At the LC-ωPBE level, Cu2MnHfS4 [I-42m] (+1% biaxial strain in the (010) plane) shows a calculated bandgap energy of 7.6 eV.
At the DFT-LDA level, ordered BiScSe$_{2}$Te$_{0.25}$S$_{0.75}$ [#6] (in the Bi$_{4}$As$_{4}$Se$_{8}$TeS$_{3}$ lattice) shows a calculated bandgap energy of 0.8 eV.
At the WC level, ZnO [#221] shows a calculated bandgap energy of 0.0 eV. Measurements on ZnO (wurtzite, P63mc) find a band gap of 3.37 eV (bulk).
At the HSE06+D3 level, BiSbS4 [P1] (P1 order with 50% unlike pairs) (remark: doubtful: the cells may differ in a second way, such as a distortion that only some of them made, so their differences needn't come from the stated change) shows a calculated bandgap energy of 1.8 eV.
According to r2SCAN meta-GGA, Tl$_{3}$AgNa$_{2}$S$_{6}$ [#12] ((001) biaxial strain, ε = +1.5%) has a calculated bandgap energy of 0.4 eV.
According to r2SCAN meta-GGA, Mn2SnPb3 [Fmm2] has a calculated bandgap energy of 0.0 eV.
At the PBEsol+DMFT level, Mn$_{2}$La [#227] (remark: not the ground state) shows a calculated bandgap energy of 0.0 eV.
According to mBEEF, NiMo$_{2}$ [#140] (in the Nb$_{2}$Ni lattice) has a calculated bandgap energy of 0.0 eV.
According to BEEF-vdW, C$_{22}$H$_{10}$Cl$_{4}$N$_{2}$ [#2] (at a pressure of 6 GPa) has a calculated bandgap energy of 1.3 eV.
At the PBEsol+SOC level, Ru$_{2}$LaSiP [#107] (in the SrRu$_{2}$SiP lattice) shows a calculated bandgap energy of 0.0 eV.
According to HSE06 hybrid DFT, InTi$_{2}$Si [#123] has a calculated bandgap energy of 0.0 eV.
According to DD-r²SCANH, C$_{7}$H$_{5}$F$_{2}$NO [#4] has a calculated bandgap energy of 6.7 eV.
At the DD-PBE0 level, Cs$_{2}$PoBr$_{6}$ [#225] shows a calculated bandgap energy of 4.2 eV.
According to HSE06 hybrid DFT, ordered Sn$_{0.875}$Si$_{0.125}$ [#115] has a calculated bandgap energy of 0.0 eV.
At the PBEsol+D3(BJ) level, Cu$_{2}$MgCaAs$_{2}$ [#164] (in the CaMgCu$_{2}$P$_{2}$ lattice) shows a calculated bandgap energy of 0.0 eV.
According to HISS, Co$_{2}$Ta [#227] ((001) biaxial strain, ε = +0.75%) has a calculated bandgap energy of 0.0 eV.
At the mBJ level, SnTiZrPb$_{3}$O$_{9}$ [#8] ((010) biaxial strain, ε = -1%) shows a calculated bandgap energy of 3.4 eV.
At the HSEsol level, WSe$_{2}$ [#187] (at a pressure of 2 GPa) shows a calculated bandgap energy of 1.4 eV. Measurements on WSe2 (2H, P63/mmc) at ambient pressure find a band gap of 1.3 eV (time-resolved ARPES).
At the DFT (PBEsol) level, alpha-CdP$_{2}$ ((100) biaxial strain, ε = +1%) shows a calculated bandgap energy of 1.4 eV. Experiment gives unstrained CdP2 (phase not stated) a band gap of 1.93 eV (approximate).
According to HSE06 hybrid DFT, Tl2SeCl4Br2 [I4/mmm] (-1.5% biaxial strain in the (001) plane) has a calculated bandgap energy of 2.9 eV.
According to HSE06 hybrid DFT, YF3 [P63/mmc] (on the lattice of PuF3) has a calculated bandgap energy of 9.3 eV.
At the HSE03 level, a sheet of CuCl2 (-1.2% uniaxial strain in its plane, at right angles to a shortest lattice vector) shows a calculated bandgap energy of 2.2 eV.
According to LDA+U, AmCl$_{3}$ [#176] has a calculated bandgap energy of 1.2 eV.
According to PBEsol+DMFT, Ga$_{3}$Co$_{4}$Ge [#123] (at a pressure of 10 GPa) has a calculated bandgap energy of 0.0 eV.
According to HSE03, bcc Sn [#229] has a calculated bandgap energy of 0.0 eV. When Sn (α (gray tin), Fd-3m) is measured, the band gap is 0.0 eV (zero-gap).
According to SCAN0, SnCdAg$_{2}$TeS$_{2}$Se [#8] (under uniaxial strain of +2.4% in the [010] direction) has a calculated bandgap energy of 1.6 eV.
According to LDA (VWN), BiHg$_{3}$I$_{3}$ [#6] (under uniaxial strain of -1.5% in the [010] direction) has a calculated bandgap energy of 0.0 eV.
According to HSE06+D3(BJ), W$_{3}$NbSe$_{7}$Te [#156] (uniaxial strain ∥ [1$\bar{1}$00]: +3%, transverse dimensions constant) has a calculated bandgap energy of 0.0 eV.
At the CAM-B3LYP level, Mg6TiO8 [Fm-3m] (+1% uniaxial strain along [001]) shows a calculated bandgap energy of 8.8 eV.
At the M06-SX level, ScHgCuTe3 [Cm] shows a calculated bandgap energy of 1.8 eV.
According to HSE06 hybrid DFT, NbZrSe$_{3}$Te [#6] ((001) biaxial strain, ε = -3%) has a calculated bandgap energy of 0.0 eV.
At the HISS+SOC level, SbSeCl [#5] shows a calculated bandgap energy of 0.8 eV.